Calculated properties

r2SCAN+rVV10 run on orthorhombic GaAgLa2Se5 (Cmc21) finished: theoretical band gap = 1.1 eV
HSE run on trigonal Zn2Tl3KF8 (P-3m1) finished: theoretical band gap = 5.2 eV
HSE run on Ce4YN5 (I4/mmm) finished: theoretical band gap = 0.0 eV
r2SCAN+rVV10 run on monoclinic Al2SeSBr2 (Cm) finished: theoretical band gap = 3.6 eV
HSE run on MgV4O4(PO4)4 (P-1) finished: theoretical band gap = 2.4 eV
HSE run on orthorhombic antimony trifluoride (Pnma) finished: theoretical band gap = 6.3 eV [measured: SbF3 (Ama2): optical gap = 4.3 eV (UV-vis-NIR absorption edge)]
HSE run on monoclinic SnAuLaTe3 (P21/m) finished: theoretical band gap = 0.8 eV
HSE run on monoclinic V2Mg2CuO8 (P21/c) finished: theoretical band gap = 3.6 eV
HSE run on triclinic C14H14ClNO2S (P-1) finished: theoretical band gap = 4.3 eV
HSE run on monoclinic TiBi3SbO9 (P21) finished: theoretical band gap = 4.3 eV
r²SCAN run on tetragonal Pt4CrY2Ge3 (P-4m2) finished: theoretical band gap = 0.0 eV
HSE run on triclinic Ag4LiF7 (P1) finished: theoretical band gap = 1.8 eV
HSE run on trigonal ordered Mg0.5Zn0.5S (P3m1) finished: theoretical band gap = 3.7 eV
HSE run on monoclinic lead indium tantalate (C2/m) finished: theoretical band gap = 3.3 eV
r²SCAN run on trigonal Zn2NaRb3H8 (P-3m1) finished: theoretical band gap = 4.4 eV
HSE run on monoclinic Li6NBr3 (P21/c) finished: theoretical band gap = 3.5 eV